[r2SCAN+rVV10] YFeBr (P-3m1): average volume per atom = 24 Å³ per atom
[r2SCAN+rVV10] orthorhombic LaNi (Cmcm, No. 63): average volume per atom = 22 Å³ per atom
[r2SCAN+rVV10] monoclinic Cs₂CaBr₆ (P2/m, No. 10): average volume per atom = 40 Å³ per atom
[GGA-PBEsol] orthorhombic dinickel phosphide (Ni₂P) (Pnma, No. 62): average volume per atom = 11 Å³ per atom; vs experimental value: Ni2P (P-62m): volume 11.17 Å³/atom (diffraction)
[r²SCAN] layered perovskite NaLaTiO₄: average volume per atom = 13 Å³ per atom
[r2SCAN+rVV10] rocksalt rubidium chloride: average volume per atom = 35 Å³ per atom; vs experimental value: volume 35.63 Å³/atom (diffraction)
[r²SCAN] trigonal Ni₃₁Ge₆Si₆ (P321, No. 150): average volume per atom = 11 Å³ per atom
[r2SCAN+rVV10] rhombohedral LiLaS₂ (R3̄m, No. 166): average volume per atom = 30 Å³ per atom
[r²SCAN] NaCuNb2O6 (C2/m): average volume per atom = 14 Å³ per atom
[GGA-PBEsol] CsLaRh4As4 (P4/mmm): average volume per atom = 21 Å³ per atom
[r²SCAN] Na2SO3 (P-3): average volume per atom = 13 Å³ per atom; vs experimental value: volume 13.10 Å³/atom (diffraction)
[r²SCAN] hexagonal Ba₅NiPd₃Cu (P6₃mc, No. 186): average volume per atom = 30 Å³ per atom
[GGA-PBE] B2 HfRu (Pm3̄m, No. 221): average volume per atom = 17 Å³ per atom; vs experimental value: volume 16.77 Å³/atom (diffraction)
[r²SCAN] trigonal Ba₂MgH₆ (P3̄m1, No. 164): average volume per atom = 14 Å³ per atom
[r²SCAN] orthorhombic BaPd₂Ge (Pmmn, No. 59): average volume per atom = 24 Å³ per atom
[r2SCAN+rVV10] triclinic Li₃CdTaO₅ (P1̄, No. 2): average volume per atom = 10 Å³ per atom